Within DFT (r2SCAN), LiAuPbN$_{2}$ (P$\bar{4}$m2) is found to have an average volume per atom of 15.1 A^3/atom. Within PET-OMat-S (machine-learned potential), SrCaTa$_{2}$O$_{6}$ (P4/mmm) (under 8 GPa pressure) is found to have an average volume per atom of 12.7 A^3/atom. Within DFT (PBEsol), KBaSnNbO$_{6}$ (F$\bar{4}$3m) is found to have an average volume per atom of 13.4 A^3/atom. Zr3HfO8 (Pmmm) was studied in SevenNet-l3i5 (machine-learned potential), where its average volume per atom equals 11.3 A^3/atom. Within DFT (r2SCAN), CsCl-type RbI (Pm-3m) is found to have an average volume per atom of 43.6 A^3/atom. As measured, RbI (Fm-3m) has a volume of 49.21 Å³/atom (diffraction). AgCu$_{3}$Ni$_{2}$Sn$_{2}$ (R3m) (under 2.5 GPa pressure) was studied in DFT (PBE), where its average volume per atom equals 14.5 A^3/atom. ilmenite-type manganese metastannate (R$\bar{3}$) (+3% isotropic strain within the (0001) plane) was studied in DFT (PBE), where its average volume per atom equals 12.8 A^3/atom. In the lab, unstrained MnSnO3 (R-3) shows a volume of 12.02 Å³/atom (diffraction). zirconium monogermanide (Cmcm) was studied in DFT (PBEsol), where its average volume per atom equals 20.8 A^3/atom. Within r2SCAN+D3(BJ), Cd$_{2}$SnZnO$_{4}$ (Pm) (+2.4% isotropic strain within the (001) plane) is found to have an average volume per atom of 14.8 A^3/atom. Ta3VC4 (Pmmm) was studied in DFT (r2SCAN), where its average volume per atom equals 10.7 A^3/atom. Within DFT (r2SCAN), HfZrNb$_{2}$O$_{8}$ (Amm2) (-2% isotropic strain within the (001) plane) is found to have an average volume per atom of 10.5 A^3/atom. lutetium tantalate (Cmmm) was studied in LAK, where its average volume per atom equals 13.1 A^3/atom. In the lab, LuTaO4 (P2/c) shows a volume of 11.92 Å³/atom (diffraction).